Crystal & Symmetry & System & Functional & Remark & Result & expt. \\
\hline
In2Al3AsBi4 & R3m & - & revTPSS & doubtful: it includes the strain energy of another functional's geometry & enthalpy of formation 0.10 eV per atom & - \\
CuAg$_3$Hg$_2$Si$_2$S$_8$ & P1 & external pressure of 1 GPa & r²SCAN & - & volume 21.2 Å³ per atom & - \\
Nb8Ta & I4/mmm & - & r²SCAN & - & volumetric mass density 9.471 g/cm³; average distance from each atom to its closest neighbor 2.854 Å; unit cell dimension a 9.908 Å; lattice constant c 3.302 Å; average distance from the Nb site to its 14 nearest neighbors 3.049 Å & - \\
barium silver silicide BaAg$_2$Si & R3m & - & r²SCAN+rVV10 & - & volume 25.4 Å³ per atom & - \\
zirconium aluminum carbide Zr$_3$AlC & Pm$\bar{3}$m & - & PBEsol & without LO-TO splitting & ω$_{max}$(Γ) 609 cm-1 & - \\
strontium manganese nitride Sr$_3$MnN$_3$ & Cmcm & - & MACE-MPA-0 (machine-learned potential) & - & softest optical mode frequency at q = 0 (negative if unstable) 60.40 cm-1 & - \\
Ba3Fe2SnO9 & P-3m1 & - & SevenNet-l3i5 (machine-learned potential) & - & volume 13.8 Å³ per atom & - \\
Cs2NaFeClF5 & I4mm & - & HSE06+BSE & - & lowest direct exciton binding energy 2.465 eV; excitation energy of the lowest-lying bright excitonic state 2.846 eV & - \\
Sc$_4$NiZnAlGa & R3m & - & rev-vdW-DF2 & - & density of states within about 0.2 eV of the Fermi energy 0.657 states/eV per atom & - \\
ZrNbW & Imma & - & r²SCAN & - & density of states within about 0.2 eV of the Fermi energy 1.051 states/eV per atom & - \\
Cd$_2$Mg$_4$S$_5$Se & P3m1 & - & PBEsol & - & conduction-band effective mass 0.21 m_e & - \\
francium rubidium potassium chloride FrRbK$_2$Cl$_4$ & P2/m & - & PET-MAD-S 1.6 (machine-learned potential) & - & bulk modulus 16 GPa & - \\
C$_{10}$H$_{12}$O$_8$ & P$\bar{1}$ & - & LDA & doubtful & conduction-band effective mass 6.23 m_e & - \\
InAlN2 & Pmc21 & - & PET-OMAD-S (machine-learned potential) & - & volume 12.8 Å³ per atom & - \\
LuPb & I41/amd & on the lattice of UPb & PBEsol & - & density of states within about 0.2 eV of the Fermi energy 0.391 states/eV per atom; average Fermi velocity 4.893 10⁵ m/s & - \\
zirconium hafnium palladium silicide Zr$_2$HfPdSi$_4$ & Pm & +3.6% uniaxial deformation along [100] & PBEsol & - & density of states within about 0.2 eV of the Fermi energy 0.373 states/eV per atom; strain energy per atom 1.025 meV per atom; uniaxial stress σ (positive in tension) 2.038 GPa & - \\
silver tin selenide AgSn$_2$Se$_3$ & Immm & (001) plane strained biaxially by -1% & SevenNet-0 (machine-learned potential) & - & volume 24.9 Å³ per atom & - \\
LiH$_3$O$_2$ & C2/m & (001) plane strained biaxially by +1.5% & r²SCAN+D3(BJ) & - & calculated band-gap energy 5.57 eV & - \\
ruthenium vanadium molybdenum nitride RuVMo$_2$N$_2$ & Amm2 & - & MACE-MPA-0 (machine-learned potential) & without LO-TO splitting & ω$_{max}$(Γ) 535 cm-1 & - \\
LiSrHfNbO$_6$ & F$\bar{4}$3m & - & PBEsol & - & calculated band-gap energy 2.55 eV & - \\
intermetallic NbRu$_4$Al$_3$ & I4$_1$/amd & - & PBEsol & - & isotropic aggregate V$_P$ 6.649 km s⁻¹; isotropic aggregate V$_S$ 3.615 km s⁻¹; elastic-constant Debye temperature T$_D$ 500.9 K & - \\
MgCd$_3$STe$_3$ & P3m1 & - & LAK & - & calculated band-gap energy 1.46 eV & - \\
hcp copper & - & (0001) plane strained biaxially by +1.5% & sX-LDA & - & calculated band-gap energy 0.00 eV & unstrained Cu (Fm-3m): band gap 0 eV (a metal, no gap) \\
lanthanum yttrium antimonide LaY$_5$Sb$_6$ & C2/m & applied [100]–[010] shear of +3% & r²SCAN & - & average distance from each atom to its closest neighbor 3.090 Å; d$_{min}$(Sb–first shell) 3.068 Å; distance from Sb to its farthest first-shell neighbor 3.229 Å & - \\
calcium hafnium sulfide Ca$_3$Hf$_2$S$_7$ & I4/mmm & - & r²SCAN & - & volume 24.0 Å³ per atom & - \\
cesium rubidium tin oxide CsRbSn$_2$O$_3$ & R$\bar{3}$m & applied [1$\bar{1}$00]–[0001] shear of +1.2% & r²SCANh & - & calculated direct band gap 1.913 eV & - \\
hafnium vanadium tungsten oxide HfVW$_2$O$_{10}$ & Cm & - & r²SCAN & - & net spin moment 0.05 μB per atom & - \\
tungsten indium chloride WInCl$_6$ & F$\bar{4}$3m & - & r²SCAN & - & enthalpy of formation -1.02 eV per atom & - \\
RbNa$_2$Au$_3$BiSb & R3m & - & HSE06 & - & calculated direct band gap 0.777 eV & - \\
intermetallic W$_2$Co$_3$PtNi$_2$ & Pmm2 & +0.75% uniaxial deformation along [001] & r²SCAN & - & volume 12.1 Å³ per atom & - \\
barium iridium oxide Ba$_6$IrO & P$\bar{3}$1m & - & vdW-DF3-opt2 & - & density of states within about 0.2 eV of the Fermi energy 0.921 states/eV per atom & - \\
intermetallic Au$_2$Cu$_3$ & Fdd2 & - & PET-OMAD-S (machine-learned potential) & - & elastic-constant Debye temperature T$_D$ 197.8 K & - \\